Calculations on SrSn2Te3 (Immm) with DFT-r2SCAN yield a volume per atom of 34.4 Å^3/atom.
Calculations on MnFePdNi (P3m1) with DFT-r2SCAN (remark: doubtful) yield a volume per atom of 13.1 Å^3/atom.
With HSE06+D3, we obtain for ZnSnS3 (R-3) a volume per atom of 21.6 Å^3/atom.
Calculations on SiGeS2Se2 (P21) with HSE06+D3 yield a volume per atom of 27.0 Å^3/atom.
With r2SCAN+D3(BJ), we obtain for AuZn5 (P2_1/m) a volume per atom of 14.5 Å^3/atom.
With DFT-PBEsol, we obtain for ZrV2Ru3 (P4/mmm) a volume per atom of 14.4 Å^3/atom.
Calculations on Cu2HfP2 (C2/m) with DFT-r2SCAN yield a volume per atom of 15.2 Å^3/atom.
Calculations on Ba3LaY3O9 (R3) with DFT-HSE06 yield a volume per atom of 17.6 Å^3/atom.
Calculations on V2Zn3HgGa2 (Fmmm) with r2SCAN+SOC yield a volume per atom of 14.7 Å^3/atom.
Measurements on BeO (P63mc) find a volume of 6.90 Å³/atom (diffraction). With DFT-r2SCAN, we obtain for zincblende BeO a volume per atom of 6.8 Å^3/atom.
With MACE-MPA-0 (machine-learned potential), we obtain for CdHgTe2 (I-42d) a volume per atom of 36.9 Å^3/atom.
In the lab, RhPb2 (I4/mcm) shows a volume of 21.64 Å³/atom (diffraction). With DFT-r2SCAN, we obtain for RhPb2 (I4/mcm) a volume per atom of 22.2 Å^3/atom.
With DFT-r2SCAN, we obtain for Ba2HfSe4 (I4/mmm) a volume per atom of 31.3 Å^3/atom.
With DFT-r2SCAN, we obtain for Cd8Te3Se4S (Cm) a volume per atom of 30.7 Å^3/atom.
With r2SCAN+D4, we obtain for SrCaO4 (C2/m) (remark: doubtful: it relaxed to a cell whose proportions differ from the given one's by over 8%) a volume per atom of 13.6 Å^3/atom.
Calculations on Cs3NaAu2As2 (Pm) with DFT-r2SCAN yield a volume per atom of 34.9 Å^3/atom.